Simulation summary

With CAM-B3LYP, we obtain for SrGeAs2O8 (space group No. 12) (fixed SrGeP2O8 cell) a calculated band gap of 8.6 eV.
With DFT-r2SCAN, we obtain for HfFeIrIn (space group F-43m) a density of states within about 0.2 eV of the Fermi level of 0.170 states/eV per atom and a mean Fermi velocity of 2.096 10⁵ m/s.
Calculations on TiSnPtSe6 (space group Cm) with HSE06+D3(BJ) yield a calculated smallest direct gap of 0.831 eV and a hole mass (harmonic mean over directions) of 0.337 m_e.
Calculations on Na2TeO3 (sodium tellurate(IV)) (space group No. 150) with MACE-MPA-0 (machine-learned potential) (remark: without LO-TO splitting) yield a top optical phonon of 722 cm⁻¹.
With DFT-r2SCAN, we obtain for ScInZnSe3 (space group Cmcm) (+1% biaxial strain in the (010) plane) a longest distance from Se to its first shell of neighbours of 2.802 Å and a strain normal to the (010) plane of -0.806 %.
In the lab, LuTe (Fm-3m) shows a volume of 26.48 Å³/atom (diffraction). With DFT (LDA), we obtain for LuTe (lutetium monotelluride) (space group No. 187) a volume of 26 Å³ per atom.
With CHGNet 0.3.0 (machine-learned potential), we obtain for CuAgCoBr4 (space group I-4) (+3% uniaxial strain along [110]) a lowest optical phonon at the zone centre (negative if imaginary) of 26.26 cm⁻¹.
Calculations on MnNiF6 (space group No. 148) with DFT-r2SCAN yield a largest spin moment on one atom of 2.651 μB.
Calculations on LaRhP (space group I41md) with MS-B86bl yield an energy of formation of -1.3 eV per atom.
With MACE-MPA-0 (machine-learned potential), we obtain for LaY2In (space group No. 123) (remark: without LO-TO splitting) a top optical phonon of 137 cm⁻¹.
Calculations on Mg5HgO6 (space group P-3m1) with DFT-r2SCAN yield a volume of 10 Å³ per atom.
Calculations on NbZrCN (space group No. 160) with DFT (LDA) yield a volume of 11 Å³ per atom.
With rev-vdW-DF2, we obtain for Te2As2Se (space group No. 166) (remark: doubtful: the gap is so narrow that the bands may be inverted) a hole mass (harmonic mean over directions) of 0.167 m_e.
With BEEF-vdW, we obtain for Hf3O (space group R-3c) a volume of 17 Å³ per atom.
With N12, we obtain for Fr2NaGaCl3F3 (space group No. 42) a mean electronic relative permittivity of 2.527 and a long-wavelength refractive index (mean over directions) of 1.590.
With MACE-MPA-0+D3(BJ) (machine-learned potential), we obtain for Sc2SiGeS6 (space group No. 146) a shear modulus (Hill average) of 23.47 GPa, a Young's modulus (Hill average) of 58.52 GPa, an elastic constant C11 of 121.2 GPa, an elastic constant C12 of 32.56 GPa, an elastic constant C13 of 14.99 GPa and an elastic constant C33 of 38.35 GPa.
Calculations on Cd2SnSiP4 (space group No. 82) (-1.2% (110) biaxial strain) with HISS+SOC yield a calculated band gap of 2.3 eV.
With DFT-PBEsol, we obtain for Na2MnSnS4 (space group I-4) a longitudinal speed of sound in a polycrystal of 3.555 km/s, a transverse speed of sound in a polycrystal of 1.586 km/s and an elastic Debye temperature of 183.0 K.
With B3LYP, we obtain for Mg3Zn2S4Te (space group No. 1) a calculated band gap of 3.9 eV.
Calculations on MgAl2Se4 (space group I-42m) (+3% biaxial strain in the (001) plane) with DFT (LDA) yield an energy relative to the unstrained cell of 10.11 meV/atom and a mean in-plane stress, positive in tension of 2.205 GPa.
Experimentally, Si0.5Ge0.5 (alloy, amorphous) has an optical gap of 1.45 eV (film, hydrogenated a-Si,Ge:H, about 50 at.% Ge, glow discharge, Tauc plot). With DFT-HSE06, we obtain for ordered Si0.5Ge0.5 (space group No. 164) a calculated band gap of 0.8 eV.
With DFT-HSE06, we obtain for Sr2TlInBr5Cl (space group No. 1) a calculated band gap of 4.4 eV.
Calculations on Mg4Zn2In (space group No. 166) (fixed Mg4Au2In cell) with DFT-r2SCAN yield a mean distance to the nearest neighbour of 2.759 Å and a mean distance from the Zn site to its 11 nearest neighbours of 2.965 Å.
With DFT-r2SCAN, we obtain for wurtzite AlN (space group P63mc) (-2.4% biaxial strain in the (11-20) plane, other dimensions held) an energy relative to the unstrained cell of 20.15 meV/atom and a mean in-plane stress, positive in tension of -13.07 GPa.
With DFT-r2SCAN, we obtain for zinc-blende ZnS (space group F-43m) (-3% uniaxial strain along [001]) an energy relative to the unstrained cell of 3.328 meV/atom and a uniaxial stress, positive in tension of -1.679 GPa.
Calculations on NaScSSe (space group P3m1) with DFT-PBEsol (remark: doubtful) yield a hole mass (harmonic mean over directions) of 0.428 m_e.
With HSEsol, we obtain for Zr2Nb2Zn (space group No. 139) a density of states within about 0.2 eV of the Fermi level of 0.975 states/eV per atom.
With LAK, we obtain for NiSnGe (space group No. 216) a density of states within about 0.2 eV of the Fermi level of 0.361 states/eV per atom and a mean Fermi velocity of 8.168 10⁵ m/s.
With DFT-PBEsol, we obtain for W3TiC4 (space group Amm2) an electron-phonon coupling constant λ of 0.645 and an electrons' mean free path at 300 K of 2.974 nm.
With OFR2, we obtain for LuScAsTe (space group No. 160) a volume of 23 Å³ per atom.
Calculations on Ag2AlGaS4 (space group No. 82) with PBEsol+D3(BJ) yield a volume of 20 Å³ per atom.
Calculations on ordered Sr0.75Ca0.25O (space group No. 221) (uniaxially strained by +1% along [001]) with DFT-r2SCAN yield an energy relative to the unstrained cell of 0.657 meV/atom and a uniaxial stress, positive in tension of 1.629 GPa.